Computed values

| crystal | symmetry | system | experiment | functional | remark | result |
|---|---|---|---|---|---|---|
| Hf2Sn2Te3SSe4 | P1 | - | - | PET-OMat-S (machine-learned potential) | - | G_VRH 5.55 GPa; modulus of elasticity (Hill average) 14.04 GPa; frequency of the highest optical mode at Γ in the computed cell 338.3 1/cm; HfSnS₂Se₂–HfSnTe₂Se₂ mixing energy (C2 endmembers as reference) 2.778 meV atom⁻¹; ν (Hill average) 0.265; longitudinal acoustic velocity (polycrystalline average) 1.867 km s⁻¹ |
| AgP₂SbSe₆ | C2, #5 | free-standing 2D crystal, thickness of 2 layers | - | LDA | - | CBM depth below vacuum 4.54 eV |
| In₃AlGa₂S₃Se₃ | - | free-standing 2D crystal | - | PBE0@PBE | - | calculated E_gap 3.41 eV |
| MgZn2S3 | Cc | (010) surface, 17.2 Å film | - | PBE0@PBE | - | CBM depth below vacuum 2.58 eV |
| scandium monoselenide (ScSe) | - | film with its surfaces parallel to the (110) planes, around 12 angstroms thick, outermost selenium swapped out for tellurium | - | PBE | - | mean distance to the closest neighbouring atom 2.690 angstrom; thickness between the outermost atoms 10.56 angstrom; nearest-neighbour distance from a substitution site to the rest of the slab 2.837 angstrom |
| Pd₅CaSe | P4/mmm, #123 | aluminum substitutional on calcium (AlCa), site fraction 1/4 | - | r2SCAN | - | electronic DOS in a window of about ±0.4 eV centered on the Fermi energy 0.369 states/eV per atom |
| Pb₂SnSe₂Te | Imm2, #44 | - | - | HSE06 | - | calculated E_gap 0.32 eV |
| C54 titanium digermanide | Fddd, #70 | (100) face, film thickness 5.0 Å | - | PBEsol | - | specific surface energy 1.65 J/m² |
| In₅GaP₆ | P31m, #157 | (101̄0) face, film thickness 18.7 Å | - | PW91 | - | CBM depth below vacuum 4.20 eV |
| 3R-copper indium oxide | - | - | a = 3.29, c = 17.39 Å (3-layer polytype, powder) | PBE | - | unit-cell edge length a 3.360 angstrom; lattice parameter c 17.52 angstrom; density ρ 6.117 g/cm^3; mean distance to the closest neighbouring atom 1.942 angstrom; minimum distance between any two atoms 1.852 angstrom |
| B2 CoAl | Pm-3m | (110) surface, 6.0 Å film | - | vdW-DF-cx | doubtful: it includes the strain energy of another functional's geometry | specific surface energy 2.60 J/m² |
| Ni₆Cu₂AgIn₃ | P6̄m2, #187 | - | - | PBEsol | - | formation enthalpy 0.10 eV/atom |